DFT results

* AsClHg3S4 (P63mc, No. 186), Br replacing Cl, 1 out of 4: DD-RSH-CAM theoretical widest gap near the Fermi level 2.918 eV, theoretical gap between filled and empty levels 2.918 eV [observed: AsClHg3S4 (P63mc): optical gap = 2.41 eV (taken as an indirect gap, at room temperature, from a Tauc plot of absorption, on a single crystal)]
* tetragonal O3W (P4/ncc, No. 130): TM theoretical widest gap near the Fermi level 1.262 eV, theoretical gap between filled and empty levels 1.262 eV [observed: O3W (P21/c): band gap = 2.8 eV (n-type)]
* CdPSbSn (I212121, No. 24), Si replacing Sn, 1 out of 8: HSE12+SOC theoretical widest gap near the Fermi level 0.560 eV, theoretical gap between filled and empty levels 0.560 eV
* stannite Cu2CdSiTe4 (I-42m): HSE06 theoretical widest gap near the Fermi level 1.323 eV, theoretical gap between filled and empty levels 1.323 eV
* Al4AsInP4 (R3m, No. 160): HISS theoretical widest gap near the Fermi level 2.186 eV, theoretical gap between filled and empty levels 2.186 eV
* Fr2AsOF5 (I4mm): r2SCANh theoretical widest gap near the Fermi level 4.914 eV, theoretical gap between filled and empty levels 4.914 eV
* Al8As5PSb2 (Pm, No. 6): r2SCAN theoretical widest gap near the Fermi level 1.184 eV, theoretical gap between filled and empty levels 1.184 eV
* Cs2MnCl4 (C2/m): HSEsol theoretical widest gap near the Fermi level 5.285 eV, theoretical gap between filled and empty levels 5.285 eV, largest spin moment on one atom 4.507 μB [observed: Cs2MnCl4 (α (low-temperature, K2NiF4 type), I4/mmm): ordered moment = 4.9 μB (for Mn, 4.2 K, neutron diffraction)]
* BaZrO3 (I4/mcm), Br substituting for O (6-fold site), 1 in 24: PBEsol theoretical widest gap near the Fermi level 2.997 eV, theoretical gap between filled and empty levels 0.000 eV [observed: undoped BaZrO3 (cubic perovskite, Pm-3m): band gap = 5.3 eV]
* Al6As3GaP4 (Imm2, No. 44), Si replacing P (site 2 of 2), 1 out of 8: LDA theoretical widest gap near the Fermi level 0.933 eV, theoretical gap between filled and empty levels 0.000 eV
* Cd4Hg3Te7 (C2): HSE06 theoretical widest gap near the Fermi level 0.727 eV, theoretical gap between filled and empty levels 0.727 eV
* OSSb2Se (C2/m, No. 12): B1WC theoretical widest gap near the Fermi level 1.657 eV, theoretical gap between filled and empty levels 1.657 eV
* Pb2Se5 (P1), neutral Se vacancy (site 4 of 5), 35-atom cell: HSE06 theoretical widest gap near the Fermi level 1.058 eV, theoretical gap between filled and empty levels 1.058 eV
* alpha-AgGaO2 (R-3m), Fe substituting for Ga, 1 in 13: evGW@r2SCAN theoretical widest gap near the Fermi level 2.541 eV, theoretical gap between filled and empty levels 2.541 eV [observed: undoped AgGaO2 (R-3m): optical gap = 2.38 eV (optical onset)]
* In2STe2 (Fdd2, No. 43), neutral Te vacancy, supercell size: 30 atoms: HSE06 theoretical widest gap near the Fermi level 1.460 eV, theoretical gap between filled and empty levels 1.460 eV
* Mo2SSe2Te, Cl replacing S in a sheet, 1 out of 6: r2SCAN theoretical widest gap near the Fermi level 1.304 eV, theoretical gap between filled and empty levels 0.000 eV
* w-BN, Cl replacing N, x_Cl = 2.78%: HSE06 (remark: doubtful: the cell's symmetry or starting geometry may have kept it from a lower structure) theoretical widest gap near the Fermi level 4.772 eV, theoretical gap between filled and empty levels 0.312 eV, net spin moment of the cell 2 μB, largest spin moment on one atom 0.173 μB [observed: undoped BN (phase not stated): band gap = 6.4 eV (300 K, indirect)]
* gamma-O7Si2Y2 (P21/c, No. 14), Ge replacing Si, 1 out of 8: GW (G0W0 from r2SCAN) theoretical widest gap near the Fermi level 7.115 eV, theoretical gap between filled and empty levels 7.115 eV
* Hf4SSe9Zr (P3m1, No. 156): HSE06+D3(BJ) theoretical widest gap near the Fermi level 1.116 eV, theoretical gap between filled and empty levels 1.116 eV
* ZnPS3, Ag substituting for Zn in a sheet, 1 in 6: r2SCAN theoretical widest gap near the Fermi level 2.780 eV, theoretical gap between filled and empty levels 0.000 eV
* InGaAl2Sb4 (Amm2), Ge substituting for Ga (site 2 of 2), 1 in 4: r2SCAN theoretical widest gap near the Fermi level 0.277 eV, theoretical gap between filled and empty levels 0.000 eV
* Cd3MgS3Se (Pm, No. 6), neutral interstitial H, supercell size: 32 atoms: TM theoretical widest gap near the Fermi level 1.385 eV, theoretical gap between filled and empty levels 0.000 eV
* Cd2HgS4Zn (Pm, No. 6), In replacing Hg, 1 out of 4: r2SCAN theoretical widest gap near the Fermi level 1.244 eV, theoretical gap between filled and empty levels 0.000 eV
* Cd3Hg3S4Se2 (P3m1, No. 156), neutral S vacancy (site 1 of 4), supercell size: 36 atoms: r2SCANh (remark: doubtful) theoretical widest gap near the Fermi level 1.024 eV
* Ca2LaNbO6 (Pc, No. 7), Se replacing O (site 6 of 6), 1 out of 24: r2SCAN+rVV10 theoretical widest gap near the Fermi level 3.284 eV, theoretical gap between filled and empty levels 3.284 eV
* cubic La2O3, K replacing La (site 1 of 2), 1 out of 16: HSE06 theoretical widest gap near the Fermi level 4.439 eV, theoretical gap between filled and empty levels 0.000 eV, net spin moment of the cell 2 μB, largest spin moment on one atom 0.196 μB [observed: La2O3 (C-form, Ia-3): optical gap = 5.6 eV (film, onset of strong absorption, UV absorption edge)]
* hexagonal InO3Y (P63cm, No. 185): vdW-DF3-opt1 theoretical widest gap near the Fermi level 2.137 eV, theoretical gap between filled and empty levels 2.137 eV [observed: band gap = 3.8 eV (powder, diffuse reflectance edge)]
* BiInS, 2D sheet: HSE06 theoretical widest gap near the Fermi level 1.937 eV, theoretical gap between filled and empty levels 1.937 eV
* STeZn2 (R3m, No. 160): DSH theoretical widest gap near the Fermi level 1.639 eV, theoretical gap between filled and empty levels 1.639 eV [observed: ZnS0.5Te0.5 (alloy): band gap = 2.36 eV]
* Br3ClPdTl2 (Amm2, No. 38), neutral Cl-on-Tl antisite, supercell size: 28 atoms: DD-PBE0 theoretical widest gap near the Fermi level 2.096 eV, theoretical gap between filled and empty levels 2.096 eV
* O6SnSr4 (R-3c, No. 167), neutral Sr vacancy (6-fold site), supercell size: 44 atoms: DD-RSH-CAM theoretical widest gap near the Fermi level 4.249 eV, theoretical gap between filled and empty levels 0.340 eV, net spin moment of the cell 2 μB, largest spin moment on one atom 0.342 μB
* Cd4Mg2SeTe5 (Pmm2, No. 25), neutral Te vacancy (site 4 of 5), supercell size: 24 atoms: HSE06 theoretical widest gap near the Fermi level 1.752 eV, theoretical gap between filled and empty levels 1.752 eV